- Sn$_{3}$S$_{5}$Se [P3m1]: GW (G₀W₀@PBE) calculated band gap 1.46 eV
- anatase TiO$_{2}$: B3LYP calculated band gap 3.88 eV; vs observed: band gap = 3.2 eV (anatase)
- B4N3As [P3m1]: SCAN volume 7.5 Å³/atom
- InSb [P4/mmm]: PBEsol volume 27.0 Å³/atom; vs observed: InSb (F-43m): volume = 33.98 Å³/atom (diffraction)
- ordered Ge$_{0.5}$Si$_{0.5}$O$_{2}$ [P$\bar{4}$2$_{1}$m], under biaxial strain of -1% in the (001) plane: PBEsol volume 8.5 Å³/atom
- InAl$_{3}$P$_{2}$As$_{2}$ [R3m], at 4 GPa: r2SCAN hole mass (harmonic mean over directions) 0.465 m_e
- ordered InSe$_{0.25}$S$_{0.75}$ [Pm]: PBE hole mass (harmonic mean over directions) 0.330 m_e
- Bi3Sb3SeS2Te6, sheet: PBE+D3(BJ) (remark: doubtful) ionization energy 5.03 eV
- ordered MoS$_{1.5}$Se$_{0.5}$, ultrathin sheet, lattice parameters set to Sn$_{2}$S$_{3}$Se values: PBE (remark: doubtful) density of states within about 0.2 eV of the Fermi level 0.622 states/eV per atom
- Rb2Pd3Se4 [Fddd]: PBEsol lattice constant a 6.346 Å, lattice constant b 11.07 Å, lattice constant c 26.94 Å, density 5.656 g/cm³, mean distance to the nearest neighbour 2.707 Å; vs observed: a = 6.353, b = 11.076, c = 27.092 Å (powder X-ray diffraction, on the paper's own axes)
- Ag$_{2}$ZnSnO$_{4}$ [P$\bar{3}$m1]: LDA volume 13.4 Å³/atom
- fluorite-type SrCl$_{2}$: r2SCAN density 3.077 g/cm³, mean distance to the nearest neighbour 3.029 Å, lattice constant a 6.995 Å, shortest distance from Sr to another atom 3.029 Å; vs observed: density = 3.094 g/cm³, a = 6.994 Å (cubic)
- ordered PtS$_{1.4}$Se$_{0.6}$ [P3m1], ordered P3m1 structure with 20% unlike-atom pairs: rev-vdW-DF2 formation energy -0.44 eV/atom
- Ca$_{3}$NiRhO$_{6}$ [R$\bar{3}$c]: PBE+U lattice constant a 9.218 Å, lattice constant c 10.90 Å
- InNbS$_{2}$Se$_{2}$ [Pm]: PBE+D3(BJ) volume 22.9 Å³/atom
- ordered Mg$_{0.5}$Zn$_{0.5}$F$_{2}$ [Cmmm], under biaxial strain of -1.5% in the (001) plane: PBE+D4 volume 11.6 Å³/atom
- rock-salt InN [Fm-3m], on the lattice of HfN: PET-OMat-S (machine-learned potential) longitudinal speed of sound in a polycrystal 6.681 km/s, transverse speed of sound in a polycrystal 3.576 km/s, elastic Debye temperature 524.5 K; vs observed: unstrained InN (P63mc): Debye temperature = 660 K (calorimetric, fit over narrow temperature range, heat capacity Debye fit)
- GeSc$_{2}$Te$_{4}$, ultrathin sheet, uniaxial Δa/a$_{0}$ = +2.4% at fixed transverse dimensions, with a the shortest lattice vector: PBEsol mean distance to the nearest neighbour 2.864 Å, height between the outermost atoms 10.16 Å, shortest distance from Te to its first shell of neighbours 2.813 Å, longest distance from Te to its first shell of neighbours 3.056 Å
- Ru4Ir [P-3m1], -1.5% uniaxial strain along [0001], other dimensions held: LDA density of states within about 0.2 eV of the Fermi level 0.805 states/eV per atom
- ordered Ge$_{0.5}$Si$_{0.5}$C [P$\bar{4}$m2], under biaxial strain of -1.5% in the (001) plane: SevenNet-0+D3(BJ) (machine-learned potential) energy relative to the unstrained cell 4.555 meV/atom, mean in-plane stress, positive in tension -4.470 GPa
- PtS [P42/mmc], +0.5% biaxial strain in the (100) plane: PBEsol energy relative to the unstrained cell 0.842 meV/atom, mean in-plane stress, positive in tension 1.513 GPa
- CuAlSn$_{2}$P$_{4}$ [I$\bar{4}$]: PBEsol+U hole mass (harmonic mean over directions) 0.169 m_e
- AlP [P-6m2]: LDA volume 16.2 Å³/atom
- CoAl$_{2}$ [P$\bar{3}$m1]: PBEsol resistivity times mean free path, ρλ (mean over directions) 8.717 10⁻¹⁶ Ω m², resistivity times mean free path, ρλ (in the basal plane) 9.367 10⁻¹⁶ Ω m², resistivity times mean free path, ρλ (along c) 7.655 10⁻¹⁶ Ω m²
- TaVN2 [Pmm2], -1% uniaxial strain along [100]: PBEsol (remark: doubtful) density of states within about 0.2 eV of the Fermi level 0.105 states/eV per atom
- Sc2SeTe2, sheet: PBE (remark: doubtful) ionization energy 5.41 eV
- NaBi [P4/mmm]: r2SCAN density of states within about 0.2 eV of the Fermi level 0.333 states/eV per atom, mean Fermi velocity 12.06 10⁵ m/s
- ordered Ge$_{0.625}$Si$_{0.375}$ [P3m1], uniaxially strained by +1.2% along [1$\bar{1}$00]: r2SCAN calculated smallest direct gap 0.409 eV
- YHfC4 [Pmmm], +0.5% biaxial strain in the (001) plane: PBEsol longest distance from Y to its first shell of neighbours 2.922 Å, strain normal to the (001) plane -0.142 %
- Ga$_{2}$O$_{3}$ [Pbcn]: PBE calculated smallest direct gap 2.257 eV; vs observed: Ga2O3 (β, C2/m): smallest direct gap = 4.9 eV (ARPES)
- Li3Ag [P63/mmc]: PBE density of states within about 0.2 eV of the Fermi level 0.370 states/eV per atom
- δ′-NbN: PBEsol volume 10.4 Å³/atom; vs observed: volume = 10.55 Å³/atom (diffraction)